First-principles data

Compound	Symmetry	System	expt.	Theory	Remark	Result
ordered Ga0.5Al0.5P	P-4m2	(110)-plane biaxial strain: -2.4%	-	PET-OMat-S (machine-learned potential)	-	energy relative to the unstrained cell 10.15 meV/atom; mean in-plane stress, positive in tension -3.315 GPa
Al5Cr	P6322	-	-	TPSS	-	volume 14.5 Å³/atom
PtSnTi2Se8	P2/m	-	-	r2SCAN+D3(BJ)	-	formation energy -0.79 eV/atom
SrAl2S2Se2	Cccm	-	-	PET-OMat-S (machine-learned potential)	-	volume 26.0 Å³/atom
SnCuTi2	P4/mmm	-	-	HSE12s	-	elastic constant C13 108.4 GPa; elastic constant C33 177.6 GPa; elastic constant C44 97.38 GPa; Poisson's ratio (Hill average) 0.303; longitudinal speed of sound in a polycrystal 5.242 km/s; transverse speed of sound in a polycrystal 2.786 km/s
Cu2PbSrO2Te2	P3m1	-	-	rVV10	-	volume 23.1 Å³/atom
niobium monosulfide	I41md	-	-	PET-MAD-S 1.6 (machine-learned potential)	without LO-TO splitting	highest zone-center phonon frequency 365 cm-1
Sc2Sr3O6	I4/mmm	(001)-plane biaxial strain: +2.4%	-	PBEsol	-	computed smallest direct gap 2.710 eV
VNb2CN2	Amm2	-	-	HISS	-	density of states within about 0.4 eV of the Fermi level 0.354 states/eV per atom
AlMo	Pmma	-	-	rVV10	-	formation energy -0.11 eV/atom
ordered Mg0.25Zn0.75S	P-43m	-	Mg0.25Zn0.75S (alloy, P63mc): band gap = 3.95 eV (film, 300 K, optical transmission)	LDA	-	computed band gap 2.35 eV
Zn5S2SeTe2	Cm	-2% biaxial strain in the (001) plane	-	HSE06	without LO-TO splitting	highest zone-center phonon frequency 309 cm-1
NaAlS2	P-3m1	-	-	WC	-	volume 18.1 Å³/atom
Ti4C2GeZn	P-6m2	-	-	HSE06	doubtful: it includes the strain energy of another functional's geometry	formation energy -0.80 eV/atom
BiSO3F	P21/m	-	-	PBEsol	-	hole mass (harmonic mean over directions) 1.061 m_e
SrBaSi	F-43m	-	-	PET-MAD-S 1.6+D3(BJ) (machine-learned potential)	-	shear modulus (Hill average) 14.27 GPa; Young's modulus (Hill average) 36.77 GPa; elastic constant C11 62.27 GPa; elastic constant C12 12.32 GPa; elastic constant C44 9.63 GPa; Poisson's ratio (Hill average) 0.288